DFT results

AM05 gives Y2Al3Si2 [C2/m] a density of states within about 0.2 eV of the Fermi energy of 0.299 states/eV per atom. DFT-HSE06 predicts that EuPd5 [F-43m, no. 216] has a net magnetization of 1.04 μB/atom. DFT-PBEsol predicts that AgCu3Mo2Nb2 [P4mm, no. 99] has an average volume per atom of 14.9 Å3/atom. DFT-HSE06 gives AgAs2Na5 [R-3m, no. 166] an average volume per atom of 23.8 Å3/atom. SG4 predicts that CaPTeY [R3m, no. 160] has a c33 of 98.78 GPa, a c44 of 47.00 GPa, a Hill-averaged Poisson ratio of 0.230, an isotropic aggregate V_P of 4.978 km s⁻¹, a polycrystalline shear wave velocity of 2.947 km s⁻¹ and a Debye temperature derived from elastic moduli of 327.1 K. r²SCAN+rVV10 predicts that BiI6KMg [P312, no. 149] (biaxial ε_∥ = +1%, (0001) plane) has a strain energy E_s of 0.813 meV atom⁻¹ and a half-trace of the in-plane stress tensor (compression negative) of 0.318 GPa. DFT-HSE06 gives monoclinic Cu2S3Si [Cc, no. 9] a calculated min. direct gap of 2.517 eV and a m_h* (harmonic average over directions) of 0.761 m₀. In the lab, it shows a band gap of 2.56 eV (powder). rSCAN gives B4TaW2 [Immm, no. 71] an average volume per atom of 9.8 Å3/atom. DFT-HSE06 predicts that Nb5NiPtTi [Pmm2, no. 25] (biaxial ε_∥ = -0.75%, (100) plane) has an average volume per atom of 16.2 Å3/atom. DFT-r2SCAN predicts that sodium hexafluoroiridate(IV) (Na2IrF6) [P-31m, no. 162] (external pressure of 5 GPa) has a volume change of -7.755 %. DFT-PBEsol gives magnesium tantalate (MgTa2O6) [P42/mnm, no. 136] (biaxial ε_∥ = -3%, (001) plane) a m_h* (harmonic average over directions) of 1.765 m₀, a strain energy E_s of 22.56 meV atom⁻¹ and a half-trace of the in-plane stress tensor (compression negative) of -10.87 GPa. DFT-r2SCAN predicts that AsSc5Se4 [Immm, no. 71] has a calculated E_g of 0.00 eV.